Simulation summary

| crystal | space group | method | remark | elastic constant C33 [GPa] | elastic constant C44 [GPa] | elastic constant C66 [GPa] | observed |
|---|---|---|---|---|---|---|---|
| monoclinic Cu2GeS3 | Cc | SCAN | - | 145 | 31.0 | 43.9 | - |
| rutile-type CoF2 | - | optB88-vdW | - | 191 | 33.6 | 84.7 | - |
| nantokite (CuCl) | - | vdW-DF3-opt2 | - | 62.4 | 11.0 | 11.0 | C44 = 15.7 GPa (cubic ZnS structure) |
| Cs2AgBiCl6 double perovskite | Fm-3m | r²SCANh | - | 45.9 | 8.8 | 8.8 | C44 = 8.55 GPa (single crystal, 293 K, Brillouin light scattering) |
| SmAlO3 | Pnma | vdW-DF3-opt2 | - | 384 | 142 | 143 | - |
| cyanospinel K2Zn(CN)4 | - | HSE06+D3 | - | 26.8 | 3.0 | 3.0 | - |
| PbAlO(BO3) | Pnma | B3LYP | - | 130 | 77.9 | 55.0 | - |
| chalcopyrite CdSnAs2 | I-42d | OFR2 | - | 78.3 | 33.9 | 33.4 | - |
| pseudobrookite MgTi2O5 | - | RPBE | - | 223 | 66.9 | 50.5 | - |
| Yb2Ti2O7 | Fd-3m | MS2 | - | 355 | 101 | 101 | - |
| hcp Gd | P6_3/mmc | RPBE | - | 66.0 | 21.1 | 21.6 | C33 = 71.91 GPa (hexagonal, single crystal, 298 K), C44 = 20.7 GPa (hcp, single crystal, 298 K) |
| spinel FeCr2O4 | - | HSE06+D3 | D3 may have made this false | 266 | 90.5 | 90.5 | C44 = 116.7 GPa (chromite, single crystal, 298 K) |
| rock-salt TbN | - | revPBE+D3 | - | 358 | 118 | 118 | - |
| B2 NiAl | Pm-3m | BLYP | - | 182 | 92.2 | 92.2 | C44 = 116 GPa |
| alpha-BiB3O6 | C2 | vdW-DF3-opt2 | - | 124 | 17.9 | 71.1 | - |
| distorted-rutile NbO2 | I4_1/a | r²SCAN+rVV10 | - | 401 | 91.0 | 51.7 | C33 = 388 GPa (low-temperature phase (distorted rutile), at low temperature), C44 = 94 GPa (low-temperature phase (distorted rutile), at low temperature), C66 = 57 GPa (low-temperature phase (distorted rutile), single crystal, low temperature) |
| half-Heusler LaPdBi | - | vdW-DF2 | - | 92.0 | 21.6 | 21.6 | - |
| α-Tb | - | RPBE | - | 76.2 | 23.1 | 23.4 | C33 = 72.25 GPa (single crystal, 295 K, ultrasonic pulse superposition), C44 = 21.4 GPa (single crystal, 295 K, ultrasonic pulse superposition) |
| NaClO3 | P2_13 | vdW-DF2 | - | 58.1 | 13.7 | 13.7 | C44 = 11.8 GPa (cubic, single crystal) |
| A15 V3Ge | Pm-3n | revPBE | - | 242 | 48.5 | 48.5 | C44 = 69.55 GPa (A15, single crystal, 298 K) |
| α-BeH2 | Ibam | r²SCANh | - | 95.5 | 33.6 | 25.2 | - |
| ZrW2O8 | P2_13 | BLYP | - | 134 | 27.7 | 27.7 | C44 = 27.4 GPa (alpha, cubic, 300 K, resonant ultrasound) |
| cubic Mg2Sn | - | vdW-DF-cx | - | 77.7 | 34.0 | 34.0 | C44 = 36.6 GPa |
| Ba4Ru3O10 | Cmce | GGA-PBE | - | 136 | 46.6 | 36.3 | - |
| Mg2Si | Fm-3m | revTPSS | - | 119 | 46.4 | 46.4 | C44 = 46.4 GPa (sound velocities) |
| AlO(OH) | Pmn21 | MS2 | - | 334 | 149 | 121 | - |
| rock-salt PbSe | Fm-3m | B3LYP | - | 105 | 19.5 | 19.5 | C44 = 15.91 GPa (298 K) |
| bcc Ba | - | rev-vdW-DF2 | - | 12.5 | 11.0 | 11.0 | C44 = 9.5 GPa (single crystal) |
| Al2SiO4(OH)2 | Pnma | B3LYP | - | 278 | 104 | 95.8 | - |
| defect stannite HgIn2Te4 | - | HSE06 | - | 34.8 | 17.4 | 24.7 | C33 = 44.7 GPa (defect stannite, single crystal, 77 K, ultrasonic), C44 = 21.4 GPa (defect stannite, single crystal, 77 K or room temperature, ultrasonic pulse superposition), C66 = 24.1 GPa (defect stannite, single crystal, 77 K or room temperature, ultrasonic pulse superposition) |
| Mn2Al3Si3O11(OH)3 | P21/m | B3LYP | - | 266 | 56.7 | 90.3 | - |
| orthorhombic OsB2 | Pmmn | LAK | - | 754 | 186 | 208 | - |